Calculated properties

We ran PBEsol on triclinic Al5InAs3P3 (P1, No. 1) and found that its hole conductivity effective mass (directional harmonic mean) is 0.268 mₑ and its energy relative to the composition-weighted average of Al5InP6 and Al5InAs6 in their Cm forms is 2.617 meV per atom.
When a 2D slab of monoclinic BiSbS3 (C2/m, No. 12) (1 layer) is calculated with PBEsol+D3, the hole conductivity effective mass (directional harmonic mean) is 0.573 mₑ.
When In2SeS (Pm) is calculated with r²SCAN+D3(BJ), the hole conductivity effective mass (directional harmonic mean) is 0.285 mₑ.
We ran PBEsol on HfWO5 (Pm) and found that its hole conductivity effective mass (directional harmonic mean) is 2.155 mₑ.
We ran PBE on trigonal Ga6PN5 (P31m, No. 157) and found that its hole conductivity effective mass (directional harmonic mean) is 0.370 mₑ, its Voigt–Reuss–Hill shear modulus is 88.01 GPa, its E_Hill is 220.1 GPa, its highest Gamma-point phonon wavenumber of the calculated cell is 624.5 cm-1, its energy relative to the composition-weighted average of GaP and GaN in their P3m1 forms is 102.8 meV per atom and its Voigt-Reuss-Hill Poisson ratio ν_VRH is 0.250.
When K3LiNb4O12 (R3m) is calculated with LDA, the hole conductivity effective mass (directional harmonic mean) is 1.554 mₑ.
When a 2D slab of MoWSe3Te is calculated with PBE, the hole conductivity effective mass (directional harmonic mean) is 0.541 mₑ.
When SnGeS2Se2 (C2) is calculated with PBEsol (remark: doubtful), the hole conductivity effective mass (directional harmonic mean) is 0.706 mₑ.
We ran PBEsol on cubic Pb2AlTaO6 (Fm-3m, No. 225) and found that its hole conductivity effective mass (directional harmonic mean) is 0.431 mₑ, its Voigt–Reuss–Hill shear modulus is 97.74 GPa, its E_Hill is 250.0 GPa, its C11 is 297.7 GPa, its C12 is 133.8 GPa and its C44 is 110.0 GPa.
We ran PBE+D3 on orthorhombic Sr2OI2 (Ibam, No. 72) (remark: doubtful) and found that its hole conductivity effective mass (directional harmonic mean) is 1.022 mₑ.
When Hf3Si3N8 (C2) is calculated with PBE (remark: doubtful), the hole conductivity effective mass (directional harmonic mean) is 3.375 mₑ.
When tetragonal HfSnSi2O8 (I-4m2, No. 119) is calculated with PBE, the hole conductivity effective mass (directional harmonic mean) is 2.349 mₑ, the Voigt–Reuss–Hill shear modulus is 94.19 GPa, the E_Hill is 243.9 GPa, the highest Gamma-point phonon wavenumber of the calculated cell is 969.1 cm-1, the energy relative to the composition-weighted average of HfSiO4 and SnSiO4 in their I41/amd forms is -6.242 meV per atom and the Voigt-Reuss-Hill Poisson ratio ν_VRH is 0.295.
When CsKMnH6 (F-43m) is calculated with PBEsol (remark: doubtful), the hole conductivity effective mass (directional harmonic mean) is 1.726 mₑ.
We ran PW91 on monoclinic InSbGaAl2As5 (Cm, No. 8) and found that its hole conductivity effective mass (directional harmonic mean) is 0.437 mₑ.
We ran PBE+D3(BJ) on monoclinic HfZrS3Se (Pm, No. 6) and found that its hole conductivity effective mass (directional harmonic mean) is 0.599 mₑ, its Voigt–Reuss–Hill shear modulus is 27.37 GPa and its E_Hill is 66.32 GPa.
When YScInN3 (Pmmm) is calculated with LDA (remark: doubtful), the hole conductivity effective mass (directional harmonic mean) is 0.447 mₑ.
We ran rSCAN on a 2D slab of ZrSn2Se3S3 and found that its hole conductivity effective mass (directional harmonic mean) is 0.340 mₑ.
We ran PBE on Al2GaAs3 (Cmc21) and found that its hole conductivity effective mass (directional harmonic mean) is 0.210 mₑ, its Voigt–Reuss–Hill shear modulus is 39.12 GPa, its E_Hill is 97.80 GPa, its highest Gamma-point phonon wavenumber of the calculated cell is 345.4 cm-1 and its energy relative to the composition-weighted average of GaAs and AlAs in their P63mc forms is 2.908 meV per atom.
We ran PBEsol on orthorhombic Na2CrO4 (Cmcm, No. 63) and found that its hole conductivity effective mass (directional harmonic mean) is 3.344 mₑ.
When trigonal S (P3221, No. 154) is calculated with revPBE+D3(BJ), the hole conductivity effective mass (directional harmonic mean) is 0.691 mₑ.
When In4AlP2As3 (Cm) is calculated with r2SCAN, the hole conductivity effective mass (directional harmonic mean) is 0.148 mₑ.
We ran LDA on hexagonal As2Si3O9 (P63/m, No. 176) and found that its hole conductivity effective mass (directional harmonic mean) is 3.145 mₑ.
We ran rev-vdW-DF2 on a 2D slab of 2H-WSSe (P63mc, No. 186) (2 layers) and found that its hole conductivity effective mass (directional harmonic mean) is 1.077 mₑ.
We ran PBE on monoclinic Ga2Al2SiO8 (C2/m, No. 12) and found that its hole conductivity effective mass (directional harmonic mean) is 3.617 mₑ, its Voigt–Reuss–Hill shear modulus is 97.24 GPa, its E_Hill is 245.6 GPa, its Voigt-Reuss-Hill Poisson ratio ν_VRH is 0.263 and its longitudinal acoustic velocity (polycrystalline average) is 8.318 km s⁻¹.
We ran PBEsol on SnGeSi2O8 (C2) and found that its hole conductivity effective mass (directional harmonic mean) is 3.402 mₑ and its energy relative to the composition-weighted average of GeSiO4 and SnSiO4 in their C2221 forms is 0.717 meV per atom.
We ran PBE on monoclinic Pb4S2SeTe (P2/m, No. 10) (remark: doubtful) and found that its hole conductivity effective mass (directional harmonic mean) is 0.131 mₑ.
When Be3ZnSTe3 (R3m) is calculated with PBE, the hole conductivity effective mass (directional harmonic mean) is 0.312 mₑ, the Voigt–Reuss–Hill shear modulus is 37.49 GPa, the E_Hill is 92.72 GPa, the C11 is 113.4 GPa, the C12 is 32.55 GPa and the C13 is 28.86 GPa.
When monoclinic Se2S (C2, No. 5) is calculated with rev-vdW-DF2 (remark: doubtful), the hole conductivity effective mass (directional harmonic mean) is 0.391 mₑ.
When InP (F-43m) is measured, the hole mass is 0.64 m_e (density-of-states), the shear modulus is 33 GPa, the Young's modulus is 89 GPa, the C11 is 101.1 GPa, the C12 is 57.3 GPa (zinc blende, 300 K) and the C44 is 46 GPa (cubic ZnS structure). When InP is calculated with PBEsol, the hole conductivity effective mass (directional harmonic mean) is 0.109 mₑ, the Voigt–Reuss–Hill shear modulus is 31.92 GPa, the E_Hill is 82.47 GPa, the C11 is 93.03 GPa, the C12 is 52.41 GPa and the C44 is 43.23 GPa.
We ran GLLB-SC on a 2D slab of hexagonal InGaSe2 (P63mc, No. 186) (4 layers) and found that its hole conductivity effective mass (directional harmonic mean) is 1.612 mₑ.
We ran PBE+D3(BJ) on a sheet of AlGaCl6 (C2) (2 layers) and found that its hole conductivity effective mass (directional harmonic mean) is 2.193 mₑ.
We ran r2SCAN on rhombohedral ScInN2 (R-3m, No. 166) and found that its hole conductivity effective mass (directional harmonic mean) is 0.431 mₑ.